compound, symmetry, case, functional, remark, result, measured
Co3NiSi8, Cmmm, -, GFN1-xTB (tight binding), -, mean atomic volume 13.9 Å^3/atom, -
TiTaNb2N4, P4/mmm, -, PBE, -, electronic density of states near the Fermi level (within about 0.2 eV) 0.467 states/eV per atom, -
SiGe, C2/c, at 1 GPa, PBE, -, mean atomic volume 21.8 Å^3/atom, -
GaAlAsBi, I212121, -1% biaxial strain in the (001) plane, r²SCAN, -, mean atomic volume 26.7 Å^3/atom, -
YW6P4Cl4, P-1, -1.6% uniaxial strain along [010], PBE, -, a 6.566 angstrom; cell length b 6.460 angstrom; unit cell dimension c 6.604 angstrom; ρ_calc 8.669 g/cc; nearest-neighbor distance averaged over all atoms 2.480 angstrom; shortest W–neighbor distance in the first coordination shell 2.438 angstrom, -
AgLiSO4, P63, -, PBEsol+D3, -, E_f -1.36 eV per atom, -
Sr4AlGa3Si4H4, P3m1, -, MACE-MPA-0 (machine-learned potential), -, E_f -0.46 eV per atom, -
InAlSb2, P-4m2, -, revPBE+D3(BJ), -, Hill shear modulus 24.73 GPa; Young's modulus (Voigt–Reuss–Hill average) 63.73 GPa; C11 89.13 GPa; C12 22.84 GPa; C13 39.03 GPa, -
cubic K3Sb, Fm-3m, at 1.5 GPa, PBEsol, -, lowest zone-centre optic mode frequency (negative when imaginary) 75.68 1/cm, -
Na3V2SbO6, C2/m, -, PBE+U, -, E_f -2.10 eV per atom, -
Mg4SiGe, P4/mmm, -1.5% uniaxial strain along [100], LDA (VWN), -, calculated bandgap 0.00 eV, -
TiSiO4, Pnc2, -1% biaxial strain in the (001) plane, PBE, -, directional harmonic mean hole mass ⟨1/mh*⟩⁻¹ 1.563 m₀; total energy per atom referenced to zero strain 3.463 meV per atom; average in-plane stress (σxx + σyy)/2 (tensile > 0) -5.548 GPa, -
YNbO4, P-4m2, at 20 GPa, vdW-DF, doubtful, directional harmonic mean hole mass ⟨1/mh*⟩⁻¹ 1.347 m₀, -
NbZrO4, P4/mmm, -, PBE, -, mean atomic volume 10.8 Å^3/atom, -
MoSnSi, P3212, "-3% biaxial strain in the (0001) plane, other dimensions held", MACE-MPA-0 (machine-learned potential), -, total energy per atom referenced to zero strain 44.13 meV per atom; average in-plane stress (σxx + σyy)/2 (tensile > 0) -16.48 GPa, -
Cs2GeCl6, Fm-3m, "-2.25% biaxial strain in the (001) plane, other dimensions held", PBE, without LO-TO splitting, highest optical phonon frequency at Γ 290 1/cm, -
Cd2MgS3, I-4m2, on the lattice of Cd2MgSe3, PBEsol, without LO-TO splitting, highest optical phonon frequency at Γ 293 1/cm, -
WCrP2I2, P-6m2, -, rev-vdW-DF2, -, electronic density of states near the Fermi level (within about 0.2 eV) 0.656 states/eV per atom, -
Ta4WN5, P-6m2, -, r²SCAN, -, a 2.932 angstrom; unit cell dimension c 14.38 angstrom; ρ_calc 15.17 g/cc; nearest-neighbor distance averaged over all atoms 2.215 angstrom; shortest N–neighbor distance in the first coordination shell 2.197 angstrom; longest N bond length in the first coordination shell 2.231 angstrom, -
K5PS4Cl2, Amm2, -, PET-OMAD-S (machine-learned potential), -, lowest zone-centre optic mode frequency (negative when imaginary) 44.72 1/cm, -
Cs2Pb2Cl3Br3, P-4m2, at 1 GPa, HSE06, -, calculated bandgap 2.17 eV, "CsPbBr1.5Cl1.5 (alloy, Pnma) at ambient pressure: band gap = 2.6 eV (diffuse reflectance)"
Co3PdFe2, P3m1, -, revPBE, -, net spin moment 1.82 μB/atom, -
Mg2C, Fm-3m, -2.4% uniaxial strain along [001], PBEsol, without LO-TO splitting, highest optical phonon frequency at Γ 425 1/cm, -
LiVS3, R3c, -, PBE, -, directional harmonic mean hole mass ⟨1/mh*⟩⁻¹ 0.671 m₀, -
TiWRu2, P4/mmm, -, PET-OMat-S (machine-learned potential), -, bulk modulus B 250 GPa, -
KLaHfTiO6, F-43m, at 6 GPa, r²SCAN, -, mean atomic volume 12.4 Å^3/atom, -
Rb2MnTe2, Ibam, -0.75% biaxial strain in the (001) plane, PBEsol, -, maximum local spin moment 4.067 μ_B; total energy per atom referenced to zero strain 0.690 meV per atom; average in-plane stress (σxx + σyy)/2 (tensile > 0) -0.280 GPa, -
Nb2AlC MAX phase, P63/mmc, -, PBEsol, -, ρ_calc 6.520 g/cc; nearest-neighbor distance averaged over all atoms 2.340 angstrom; a 3.090 angstrom; unit cell dimension c 13.85 angstrom; Al-site bond length averaged over the 12 nearest neighbours 2.972 angstrom, "density = 6.34 g/cm³ (polycrystal), a = 3.107, c = 13.888 Å (X-ray diffraction)"
CdZnMn4O8, F222, +3% biaxial strain in the (001) plane, MACE-MPA-0 (machine-learned potential), doubtful, mean atomic volume 12.3 Å^3/atom, -
Cd8S5Se3, P3m1, -, PBEsol, -, E_f -0.59 eV per atom, -
Ta3NiC4, Immm, -, PET-OMat-S (machine-learned potential), without LO-TO splitting, highest optical phonon frequency at Γ 928 1/cm, -
B2 CuPd, Pm-3m, -, SCAN, doubtful, electronic density of states near the Fermi level (within about 0.2 eV) 0.628 states/eV per atom, -